Simulation summary

| Formula | Space group | System | Theory | Remark | Result | observed |
|---|---|---|---|---|---|---|
| triclinic Na$_2$SbF$_5$ | P1 | - | DFT (r2SCAN) | - | E$_{ST}$(h⁺) 1.48 eV; depth of the in-gap state of the self-trapped hole 3.40 eV | - |
| mercury in Al$_{12}$Ga$_{24}$N$_{36}$ | - | - | VASP (PBE+U) | - | log₁₀ of the hole capture coefficient C$_p$ -9.69 cm³/s; DLTS peak temperature T$_m$ 530 K; radiative electron trapping coefficient 0.329 10⁻¹³ cm³/s | - |
| tetragonal ScTiV$_2$Ge$_2$ | P4mm | (001) slab | DFT (r2SCAN) | - | surface energy 1.39 J m⁻² | - |
| 2H-AlN | - | - | r2SCAN+rVV10 | - | ρ 3.28 g/cc; energy relative to the most stable decomposition products -1655 meV/atom; E$_{coh}$ 5.95 eV atom⁻¹ | density 3.26 g/cm³ (hexagonal, theoretical), cohesive energy 5.8 eV per atom (hexagonal, atomization energy from thermochemical data at 298 K) |
| LaNi | Cmcm | (010) surface, no spin | r2SCAN+rVV10 | - | surface energy 0.78 J m⁻² | - |
| trigonal Ni$_3$Pd$_2$Sb$_6$ | P$\bar{3}$m1 | - | DFT (r2SCAN) | - | formation enthalpy -0.28 eV atom⁻¹ | - |
| tetragonal HfAu$_2$ | I4/mmm | (001) slab | r2SCAN+rVV10 | - | work function 5.36 eV | - |
| tetragonal CsAgBr$_2$ | P$\bar{4}$m2 | element: Ag, temperature: 600, vacancies: 0 | PET-MAD corrected by r2SCAN+rVV10, by classical dynamics | - | log₁₀ D*_Ag (600 K, perfect crystal, value or upper limit) -4.93 log₁₀ of cm²/s; log10 partial ionic conductivity of silver at 600 K with no defects introduced (DFT-corrected force-field MD, value or upper bound) -0.27 S/cm; Arrhenius activation energy of silver diffusivity in the pristine bulk crystal from MD simulations using a DFT-corrected machine-learning potential 0.13 eV | - |
| ZnTe–CdTe alloy (10% CdTe) doped with P to 10^19 cm⁻³, grown at 750 °C, anion share 0.15 and a hydrogen partial pressure of 10^0 bar, with a post-growth anneal at 400 °C | - | - | Our DFT code (r2SCAN) | - | log10 of the free hole concentration p in cm⁻³ 19.00; thermal ionisation energy of the acceptor 0.0452 eV; log₁₀(compensating charge density/cm⁻³) 13.11; thermodynamic supersaturation -0.502 eV | - |
| AcPtSn | Pnma | (101) surface | r2SCAN+rVV10 | - | work function 2.63 eV | - |
| tetragonal RbPtGe$_2$Sb | I4mm | (103) slab | r2SCAN+rVV10 | - | surface energy 0.63 J m⁻² | - |
| rhombohedral CsZr$_3$TiN$_5$ | R3m | - | r2SCAN+rVV10 | - | magnetization M 0.00 μB per atom | - |
| ThRu2Ge2 | I4/mmm | (001) surface | DFT (r2SCAN) | - | surface energy 1.34 J m⁻² | - |
| cubic SrY$_2$O$_4$ | Fd$\bar{3}$m | gap: G0W0, wavelength: 589, thickness: 500 | an independent-particle absorption spectrum (r2SCAN, shifted to G0W0's gap) | - | calculated absorption onset offset E$_{onset}$ − E$_g$ 0.28 eV; n at 589 nm 1.82; birefringence at 589 nm 0.000 | - |
| zinc-blende AlP | - | - | r2SCAN+rVV10 | - | ρ 2.35 g/cc; energy relative to the most stable decomposition products -561 meV/atom; E$_{coh}$ 4.37 eV atom⁻¹ | density 2.4 g/cm³ (cubic, 300 K), cohesive energy 198 kcal/mol (zincblende) |
| PbLaCuS3 | Pnma | (001) surface, against: CdTe | band alignment (HSE06, as a correction to r2SCAN+rVV10) | - | E$_{CBM}$ − E$_{CBM}$(CdTe) for the most stable facet in HSE06 0.93 eV; HSE06 hole injection barrier from CdTe at the lowest-energy surface -0.2 eV; minimum band offset relative to CdTe (HSE06) -0.20 eV | - |
| orthorhombic K$_2$ZnH$_4$ | Fddd | - | r2SCAN+rVV10 | - | magnetization M 0.00 μB per atom | - |
| hexagonal AgI | P6$_3$/mmc | - | r2SCAN+rVV10 | - | formation enthalpy -0.24 eV atom⁻¹ | AgI (iodargyrite, P63mc): formation enthalpy -61.8 kJ/mol (298 K) |
| triclinic Cs$_3$SbTe$_4$ | P1 | - | r2SCAN+rVV10 | - | ρ 4.58 g/cc; energy relative to the most stable decomposition products 49 meV/atom; E$_{coh}$ 2.72 eV atom⁻¹ | - |
| tetragonal Ba$_3$In$_2$O$_5$I$_2$ | I4/mmm | - | r2SCAN+rVV10 | - | formation enthalpy -2.34 eV atom⁻¹ | - |
| Zr2Te2BrCl | Pmn21 | - | r2SCAN+rVV10 | - | mean atomic volume 27.4 Å³/atom | - |
| orthorhombic Rb$_2$PdTe$_2$ | Immm | - | r2SCAN+rVV10 | - | magnetization M 0.00 μB per atom | - |
| orthorhombic TiCoGe | Pnma | - | DFT (r2SCAN) | - | formation enthalpy -0.57 eV atom⁻¹ | - |
| tetragonal NaPdH | I4/mmm | - | DFT (r2SCAN) | - | ρ 4.95 g/cc; energy relative to the most stable decomposition products 40 meV/atom; E$_{coh}$ 2.73 eV atom⁻¹; density of states at the Fermi level 0.09 per eV per atom | - |
| orthorhombic Cs$_3$KCuCl$_5$ | Imm2 | - | rev-vdW-DF2 | - | mean atomic volume 29.6 Å³/atom | - |
| ZrIr5AuAl3 | P4/mmm | (001) surface | DFT (r2SCAN) | - | work function 4.58 eV | - |
| rhombohedral LaAlI | R$\bar{3}$m | - | DFT (r2SCAN) | - | mean atomic volume 34.9 Å³/atom | - |
| −2.4%-strained GaN heterostructure with five AlN and then three GaN monolayers, a top layer of MoN and indium in plane 2 of the channel | - | - | Our DFT code (PBE) | planes in order from the GaN | sheet density 14.0 10¹²/cm²; mean height of the potential barrier 1.53 eV; minimum nitride-plane buckling 0.61 Å; 2D electron gas depth 3.82 Å; sub-band splitting 1.03 eV | - |
| cubic PaRu | Pm$\bar{3}$m | (211) slab | DFT (PBE) | - | work function 3.44 eV | - |
| tetragonal Rb$_4$ZrO$_4$ | P$\bar{4}$2$_1$c | - | hybrid DFT (HSE06) | - | calculated direct band gap 4.55 eV | - |
| Pt3Tl | Pm-3m | (111) surface | r2SCAN+rVV10 | - | work function 4.79 eV | - |
| hexagonal CeRh$_3$B$_2$ | P6/mmm | - | DFT (PBE) | - | max. atomic moment 0.63 Bohr magnetons; μ_0M_s 0.10 T; magnitude of the spin polarisation P at the Fermi energy 44 %; lowest energy among non-FM spin configurations, referenced to FM 2 meV per magnetic atom | ordered moment 0.56 μB (CeCo3B2 type, for Ce, localized Ce 4f contribution only, polarized neutron diffraction), net moment 0.075 μB/atom (in the basal plane, at a low temperature, by magnetic susceptibility) |